Calculated properties

## In2PAs (P3m1)
GFN1-xTB (tight binding) results
volume: 27.2 Å³/atom

## Zn2Cd3MgTe6 (P3m1, no. 156)
DFT (PBEsol) results
volume: 32.0 Å³/atom

## anatase TiO2
PBEsol+U results
volume: 11.5 Å³/atom
measured: volume 11.35 Å³/atom (298 K, diffraction)

## TaAs (I41md, no. 109)
r2SCAN meta-GGA results
volume: 17.4 Å³/atom